{"compound": "RhZn2BiO5", "space_group": "P2_1/m, #11", "method": "r²SCAN+rVV10", "atomic volume [Å3/atom]": 12.8}
{"compound": "MoTeSe", "space_group": "Cm, #8", "method": "G0W0 from r²SCAN (with r²SCAN's spin-orbit coupling added)", "calculated minimum direct band gap (G0W0+SOC) [eV]": 1.33, "lowest direct bandgap relative to the fundamental bandgap (one-shot GW with spin-orbit interaction) [eV]": 0.20}
{"compound": "ZrY2GeTe6", "space_group": "C2, #5", "method": "r²SCAN+rVV10", "E_form [eV per atom]": -1.12}
{"compound": "FeKO2", "space_group": "Pbca, #61", "method": "r²SCAN+U", "atomic volume [Å3/atom]": 15.6, "experiment": "volume 15.55 Å³/atom (diffraction)"}